| crystal | symmetry | case | functional | result | experimental value |
|---|---|---|---|---|---|
| Cd4S3Se | R3m, no. 160 | -1% biaxial strain parallel to (0001) | PBE | a 4.198 Å; c-axis length 83.89 Å; theoretical density 4.862 g/cm^3; mean NN distance 2.574 Å; minimum distance from S to its nearest neighbors 2.559 Å; distance from S to its farthest first-shell neighbor 2.571 Å | - |
| Ga2AlAs3 | P3m1, no. 156 | - | PBE | a 4.063 Å; c-axis length 9.944 Å; theoretical density 4.569 g/cm^3; mean NN distance 2.485 Å | - |
| TiTaSi4 | F222, no. 22 | -2% biaxial strain parallel to (010) | r2SCAN | a 4.692 Å; cell parameter along the b axis 8.353 Å; c-axis length 8.417 Å; theoretical density 6.870 g/cm^3; mean NN distance 2.488 Å; minimum distance from Si to its nearest neighbors 2.466 Å | - |
| AlMoCo6 | P-6m2, no. 187 | -1.6% biaxial strain parallel to (11-20) | PBE | a 5.041 Å; c-axis length 4.034 Å; theoretical density 8.773 g/cm^3; mean NN distance 2.471 Å; minimum distance from Mo to its nearest neighbors 2.517 Å; distance from Mo to its farthest first-shell neighbor 2.583 Å | - |
| Cu2GaAlSe4 | I-4, no. 82 | - | PBEsol | a 5.569 Å; c-axis length 11.05 Å; theoretical density 5.227 g/cm^3; mean NN distance 2.397 Å | - |
| NbOCl3 | P4_2/mnm, no. 136 | -3.6% biaxial strain parallel to (001) | r2SCAN+D3(BJ) | a 10.53 Å; c-axis length 3.805 Å; theoretical density 3.390 g/cm^3; mean NN distance 2.183 Å; minimum distance from Cl to its nearest neighbors 2.268 Å; distance from Cl to its farthest first-shell neighbor 2.546 Å | unstrained NbOCl3 (P42/mnm): density 3.05 g/cm³; unstrained NbOCl3 (tetragonal, P42/mnm): a = 10.87, c = 3.96 Å |
| WMoC | I-4m2, no. 119 | - | PBEsol | a 4.273 Å; c-axis length 7.990 Å; theoretical density 13.29 g/cm^3; mean NN distance 2.070 Å; minimum distance from W to its nearest neighbors 2.054 Å; distance from W to its farthest first-shell neighbor 2.137 Å | - |
| TaMn2 | P63/mmc | -0.8% biaxial strain in the (0001) plane | PBEsol | a 4.709 Å; c-axis length 7.852 Å; theoretical density 12.81 g/cm^3; mean NN distance 2.464 Å; minimum distance from Mn to its nearest neighbors 2.281 Å; distance from Mn to its farthest first-shell neighbor 2.428 Å | unstrained TaMn2 (MgZn2 type (C14), P63/mmc): a = 4.86, c = 7.94 Å |
| calcite-type GaBO3 | R-3c, no. 167 | ε_[1-100] = -1.5%, uniaxial | PBEsol | a 4.544 Å; c-axis length 14.23 Å; theoretical density 4.981 g/cm^3; mean NN distance 1.500 Å; minimum distance from Ga to its nearest neighbors 1.979 Å; distance from Ga to its farthest first-shell neighbor 2.007 Å | unstrained GaBO3 (R-3c): a = 4.571, c = 14.192 Å (single crystal, 293 K, single-crystal X-ray diffraction) |
| Sr2NbTiO6 | P4/mmm, no. 123 | +3% biaxial strain parallel to (110) | PBEsol | a 3.981 Å; c-axis length 8.153 Å; theoretical density 5.302 g/cm^3; mean NN distance 2.150 Å; minimum distance from O to its nearest neighbors 1.990 Å; distance from O to its farthest first-shell neighbor 2.041 Å | - |
| anhydrite II (CaSO4) | - | -3% biaxial strain parallel to (010) | PBEsol | a 6.784 Å; cell parameter along the b axis 6.288 Å; c-axis length 6.793 Å; theoretical density 3.121 g/cm^3; mean NN distance 1.609 Å; minimum distance from S to its nearest neighbors 1.480 Å | CaSO4 (Cmcm): a = 6.97, b = 6.23, c = 6.98 Å (diffraction, on the paper's own axes); unstrained CaSO4 (CaSO4 II (anhydrite), Cmcm): density 2.96 g/cm³ |
| GeSiC | P3m1, no. 156 | - | r2SCAN | a 3.611 Å; c-axis length 8.568 Å; theoretical density 3.868 g/cm^3; mean NN distance 2.036 Å | - |
| PdNiGe2 | Pmn21 | -1% uniaxial strain along [001] | PBE | a 3.583 Å; cell parameter along the b axis 5.632 Å; c-axis length 6.024 Å; theoretical density 8.479 g/cm^3; mean NN distance 2.436 Å; minimum distance from Ni to its nearest neighbors 2.444 Å | - |
| Cd3ZnS4 | Pm | -1% biaxial strain in the (001) plane | PBEsol | a 6.940 Å; cell parameter along the b axis 3.982 Å; c-axis length 13.52 Å; theoretical density 4.784 g/cm^3; mean NN distance 2.426 Å; minimum distance from Cd to its nearest neighbors 2.484 Å | - |
| Ni7Si4 | P-6m2 | +0.5% biaxial strain in the (0001) plane | PBEsol | a 3.840 Å; c-axis length 9.668 Å; theoretical density 7.035 g/cm^3; mean NN distance 2.292 Å; minimum distance from Si to its nearest neighbors 2.217 Å; distance from Si to its farthest first-shell neighbor 2.534 Å | - |
| Li2HfVO4 | P4/mmm, no. 123 | - | PBEsol | a 4.243 Å; c-axis length 4.062 Å; theoretical density 6.980 g/cm^3; mean NN distance 2.031 Å | - |
| InGa3N2As2 | Pm, no. 6 | ε_[010] = +0.5%, uniaxial | PBE | a 6.164 Å; cell parameter along the b axis 3.726 Å; c-axis length 6.448 Å; theoretical density 5.627 g/cm^3; mean NN distance 2.126 Å; minimum distance from In to its nearest neighbors 2.295 Å | - |
| PdCrO2 | C2/m, no. 12 | ε_[010] = +3%, uniaxial | LDA | a 4.694 Å; cell parameter along the b axis 2.975 Å; c-axis length 6.181 Å; theoretical density 7.532 g/cm^3; mean NN distance 1.939 Å; minimum distance from Cr to its nearest neighbors 1.926 Å | - |
| Ge6SSe3Te2 | C2/m, no. 12 | under 4.5 GPa | r2SCAN | a 17.21 Å; cell parameter along the b axis 3.951 Å; c-axis length 7.889 Å; theoretical density 6.113 g/cm^3; mean NN distance 2.736 Å; distance from Te to its farthest first-shell neighbor 2.898 Å | - |
| GeGa2Te4 | R-3m | - | r2SCAN+D3(BJ) | a 3.936 Å; theoretical density 6.294 g/cm^3; mean NN distance 2.741 Å; minimum distance from Ge to its nearest neighbors 2.823 Å; distance from Ge to its farthest first-shell neighbor 2.823 Å | - |
| cubic SrCoO3 | - | - | PBEsol | a 3.783 Å; theoretical density 5.968 g/cm^3; mean NN distance 2.048 Å; minimum distance from Co to its nearest neighbors 1.891 Å; distance from Co to its farthest first-shell neighbor 1.891 Å | a = 3.829 Å (cubic perovskite), density 5.605 g/cm³ (perovskite, from unit-cell volume) |
| W2MoN3 | R3, no. 146 | +1.6% biaxial strain parallel to (0001) | PBEsol | a 5.103 Å; c-axis length 18.79 Å; theoretical density 11.89 g/cm^3; mean NN distance 1.976 Å; minimum distance from W to its nearest neighbors 1.971 Å; distance from W to its farthest first-shell neighbor 2.070 Å | - |
| BaPbO3 | Imma | - | r2SCAN | a 6.053 Å; cell parameter along the b axis 8.546 Å; c-axis length 6.128 Å; theoretical density 8.225 g/cm^3; mean NN distance 2.278 Å; minimum distance from Pb to its nearest neighbors 2.175 Å | a = 6.02, b = 6.063, c = 8.501 Å (orthorhombic distorted perovskite, ceramic, 300 K, Ibmm setting, X-ray powder diffraction, on the paper's own axes); BaPbO3 (perovskite, Pm-3m): density 8.3 g/cm³ |
| InGa5N6 | Cm, no. 8 | +4.5% biaxial strain parallel to (001) | PBEsol | a 12.49 Å; cell parameter along the b axis 3.379 Å; c-axis length 7.468 Å; theoretical density 6.001 g/cm^3; mean NN distance 1.983 Å; minimum distance from N to its nearest neighbors 1.962 Å | - |
| BaSrTi2O6 | P4/mmm | - | PBE | a 3.988 Å; c-axis length 7.972 Å; theoretical density 5.456 g/cm^3; mean NN distance 2.146 Å; minimum distance from Sr to its nearest neighbors 2.771 Å; distance from Sr to its farthest first-shell neighbor 2.820 Å | - |
| MgZnSe2 | P3m1, no. 156 | +2.4% biaxial strain parallel to (0001) | PBE | a 4.246 Å; c-axis length 6.671 Å; theoretical density 3.947 g/cm^3; mean NN distance 2.532 Å; minimum distance from Zn to its nearest neighbors 2.490 Å; distance from Zn to its farthest first-shell neighbor 2.563 Å | - |
| ZrTiO4 | Pmma, no. 51 | - | PBEsol | a 3.893 Å; cell parameter along the b axis 3.879 Å; c-axis length 10.15 Å; theoretical density 4.401 g/cm^3; mean NN distance 1.982 Å; minimum distance from Zr to its nearest neighbors 2.022 Å | ZrTiO4 (orthorhombic, Pbcn): density 5.15 g/cm³ (theoretical density from unit cell) |
| Si4Ge3C | P-43m, no. 215 | - | PBEsol | a 5.234 Å; theoretical density 3.963 g/cm^3; mean NN distance 2.143 Å | - |
| Li2TaNbO6 | R3, no. 146 | +0.75% biaxial strain parallel to (0001) | PBE | a 5.228 Å; c-axis length 13.90 Å; theoretical density 5.810 g/cm^3; mean NN distance 1.947 Å; minimum distance from O to its nearest neighbors 1.903 Å; distance from O to its farthest first-shell neighbor 2.317 Å | - |
| La2MnCoPb2 | P-4m2 | - | PBEsol | a 4.609 Å; c-axis length 7.028 Å; theoretical density 8.966 g/cm^3; mean NN distance 2.867 Å | - |
| ScNbVMo | Pm | - | PBE | a 2.828 Å; cell parameter along the b axis 4.463 Å; c-axis length 5.503 Å; theoretical density 6.926 g/cm^3; mean NN distance 2.713 Å; conventional-cell β 100.6 ° | - |
| HgMgSe2 | P3m1, no. 156 | - | r2SCAN | a 4.294 Å; c-axis length 27.99 Å; theoretical density 5.688 g/cm^3; mean NN distance 2.615 Å; shortest interatomic distance involving Hg 2.659 Å | - |